Within PET-MAD-S 1.6 (machine-learned potential), a neutral Si monovacancy (next to 3 Ge and 1 Sn) in ordered Sn0.3Ge0.3Si0.4 in Cm, #8 (30-atom cell, from the pure elements) is found to have a defect formation enthalpy ΔHf of 2.16 eV. InBNAs in R3m, #160 was studied in DFT-PBEsol, where its density of states N(E) averaged over approximately EF ± 0.2 eV equals 0.040 states/eV per atom. Within RPBE, ordered Hf0.5Ti0.5Si(010) surface in Pmc21, #26 (15.3 Å film) is found to have an E_vac − EF of 3.53 eV. The (100) surface of PdSn in Pnma (6.2 Å film) was studied in DFT-PBE, where its computed E_gap equals 0.00 eV. Measurements on bulk PdSn (B31, Pnma) find a band gap of 0 eV (a metal, no gap). ordered Mg0.5Zn0.5O(11-20) surface in P-6m2, #187 (5.2 Å film) was studied in DFT-r2SCAN, where its surface energy equals 1.28 J/m². Within DFT-PBEsol, a (110) slab of ordered CoGa0.5Al0.5 (about 8 Å thick, with Zn for the outermost Al) is found to have a magnetization M of 0.10 μB per atom. wurtzite ZnO in P63mc was studied in DFT-PBE, where its a-axis length equals 3.280 Å and its lattice parameter c equals 5.292 Å. In the lab, it shows a = 3.25, c = 5.19 Å (zincite). A Cu atom occupying a Ni lattice site in YNi2B2C in I4/mmm, #139 (25% Cu) was studied in DFT-PBEsol, where its density of states N(E) averaged over approximately EF ± 0.4 eV equals 0.448 states/eV per atom. Within DFT-PBE, a two-dimensional (2D) nanosheet of B2PN is found to have a CBM depth below vacuum of 3.18 eV. baddeleyite (ZrO2) was studied in BLYP, where its computed max. energy gap near EF equals 3.686 eV and its computed HOMO-LUMO energy gap ΔEHL equals 3.686 eV. When it is measured, the band gap is 5.3 eV. Within DFT-r2SCAN, a Mn atom occupying a Nb lattice site in NbNiSi in F-43m, #216 (1 in 8) (remark: doubtful: it includes the strain energy of another functional's geometry) is found to have a ΔE_sub of -0.78 eV. α′-CoFe(110) surface (9.9 Å film) was studied in vdW-DF, where its surface energy equals 2.35 J/m². A neutral O interstitial in TaNbCN in R3m (28-atom cell, from the pure elements) was studied in SevenNet-0 (machine-learned potential), where its defect formation enthalpy ΔHf equals 0.16 eV. Within DFT-r2SCAN, WRuN(100) surface in P4/nmm, #129 (4.2 Å film) is found to have a surface energy of 2.27 J/m². RuCo(001) surface in P2/m, #10 (6.4 Å film) was studied in PW91, where its magnetization M equals 0.74 μB per atom. A Nb atom occupying a Mo lattice site (site 2 of 2) in ordered W0.25Mo0.75N in P-3m1, #164 (1 in 12) was studied in DFT-PBEsol, where its a-axis length equals 2.836 Å, its lattice parameter c equals 11.38 Å, its ⟨d⟩ from the doped site to its 6 NNs equals 2.208 Å and its relative change in volume per atom equals 0.438 %. Mn2Sb(100) surface in P4/nmm, #129 (5.8 Å film) was studied in DFT-PBEsol (remark: not the ground state), where its magnetization M equals 2.10 μB per atom. A neutral Nb-on-S antisite in a sheet of NbS2 (36-atom cell) was studied in r2SCAN+SOC (remark: doubtful), where its E_vac − EF equals 5.27 eV. Within DFT-r2SCAN, Ru2PtNi(110) surface in P4mm, #99 (3.8 Å film) is found to have a computed E_gap of 0.00 eV. A C atom occupying a B lattice site in AlB2-type YB2 in P6/mmm, #191 (under -1% of biaxial strain in the (0001) plane, 1 in 16) was studied in TPSS, where its density of states N(E) averaged over approximately EF ± 0.4 eV equals 0.323 states/eV per atom. Within DFT-PBE, a (100) film of LaNi2Si2 (about 8 Å thick (on the ordered crystal's own axes), with Sr for the outermost La) is found to have an E_vac − EF of 3.28 eV. A neutral W monovacancy (next to 3 S and 3 Te) in ordered WS1.5Te0.5 in P3m1, #156 (24-atom cell) was studied in PBE+D3(BJ) (remark: doubtful: the moment doesn't fit the electron count, so bands are partly filled on this k-mesh), where its net spin magnetisation per cell equals 0.711 μB and its largest single-site spin moment (m_max) equals 0.083 μB. Within DFT-PBEsol, Sn substituting for Ga in LiPtGa2 in Fm-3m (1 in 16) is found to have an a-axis length of 6.134 Å, a ⟨d⟩ from the doped site to its 8 NNs of 2.731 Å and a relative change in volume per atom of 1.781 %. TaP(110) surface in I41md, #109 (4.7 Å film) was studied in DFT-PBEsol, where its average nearest-neighbor distance equals 2.478 Å, its slab thickness between the outermost nuclei equals 3.820 Å and its minimum atomic pair distance r_min equals 2.445 Å.